First-principles data

TM gives P_As (next to 4 In) in In4Ga3As3Sb4 (P1) (on 1 of 6 sublattice sites) (remark: doubtful: it includes the strain energy of another functional's geometry) a substitution energy of 0.07 eV.
BEEF-vdW gives La2Ni2O5 (C2/c) (remark: doubtful: the moment doesn't fit the electron count, so bands are partly filled on this k-mesh) a largest spin moment on one atom of 1.313 μB.
HSE06 gives a (110)-oriented surface of TiPdAu (I4mm) (9.4 Å thick) (remark: doubtful: it includes the strain energy of another functional's geometry) a surface energy of 1.63 J/m2.
PBEsol predicts that As_Se (next to 1 Ca, 4 Mg and 1 Mn) in CaMg2MnSe4 (Fmmm) (on 1 of 16 sublattice sites) has a substitution energy of 1.81 eV.
DD-PBE0 predicts that W_Te (4-fold site) in digallium pentatelluride (I4/m) (on 1 of 20 sublattice sites) has a computed widest gap near the Fermi level of 0.949 eV, a computed gap between filled and empty levels of 0.949 eV, a net spin moment of the cell of 4 μB and a largest spin moment on one atom of 2.860 μB. When Ga2Te5 (I4/m) is measured, the smallest direct gap is 1.36 eV (film, optical absorption corrected for scattering).
HISS gives a (11-20)-oriented surface of IrCo3Ni2 (P3m1) (7.7 Å thick) (remark: doubtful: the run may have ended in a false, metastable or unconverged electronic or spin state) a net magnetic moment of 1.37 μB/atom.
MS0 predicts that a (110)-oriented surface of Fr2Pd3Te4 (Fmmm) (8.9 Å thick) (remark: doubtful: it includes the strain energy of another functional's geometry) has a surface energy of 0.57 J/m2.
r2SCAN gives the (11-20) surface of KBiTe2 (R-3m) (4.5 Å film) a surface energy of 0.21 J/m2.
HSE06 predicts that Hf6VAs2 (P31m) has a density of states within about 0.4 eV of the Fermi level of 0.560 states/eV per atom.
PET-OMat-S (machine-learned potential) gives S_Br in Zn2PBr (P-4m2) (on 1 of 8 sublattice sites) a substitution energy of 0.17 eV.
LDA predicts that the (100) surface of Ti2Bi (I4/mmm) (8.1 Å film) (remark: doubtful: it includes the strain energy of another functional's geometry) has a surface energy of 1.51 J/m2.
vdW-DF-cx gives a (110)-oriented surface of β-nickel pyrophosphate (9.9 Å thick) (remark: not the ground state) an electron affinity of 5.89 eV.
HLE16 gives the (10-10) surface of Rb2PuCl6 (P-3m1) (12.5 Å film) an electron affinity of 7.27 eV.
MS0 predicts that O_i^0 in Ba3FeBi2O9 (P-3m1) (relative to the pure elements, supercell of 30 atoms) (remark: doubtful: it includes the strain energy of another functional's geometry) has a formation energy of 0.99 eV.
MACE-MPA-0 (machine-learned potential) gives Ca2Y3LuO8 (Cm) a bulk modulus of 120 GPa.
HLE17 predicts that HfSn2S2Se4 (C2/m) has a hole mass (harmonic mean over directions) of 0.458 m_e.
r2SCAN gives a (010)-oriented surface of SmSeO3Cl (Pnma) (3.6 Å thick) (remark: doubtful: it includes the strain energy of another functional's geometry) a surface energy of 0.45 J/m2.
PET-MAD-S 1.6 (machine-learned potential) gives V_Al^0 in Ca6ZnAl (C2/m) (relative to the pure elements, supercell of 32 atoms) a formation energy of 0.71 eV.
HSE06+D3 gives a 2D sheet of Re2SeTe3 (P-1) (1-layer-thick film) an electron affinity of 3.63 eV.
r2SCAN predicts that a (100)-oriented surface of LaMnRuP2 (I-4m2) (4.0 Å thick) (remark: doubtful: it includes the strain energy of another functional's geometry) has a surface energy of 1.55 J/m2.
RS-DDH gives NaAuBr2 (R-3m) a computed band gap of 5.31 eV.
LDA gives the (100) surface of CaGa2SiN4 (I-42m) (9.8 Å film) an electron affinity of 5.08 eV.
PBEsol predicts that N_O (site 2 of 8) in Ta2NbSbO10 (Cm) (10% N doping) has a net spin moment of the cell of 1 μB.
PBEsol gives Bi_Hf (site 1 of 3) in a sheet of Hf3ZrSeTe7 (on 1 of 12 sublattice sites) a work function of 4.87 eV.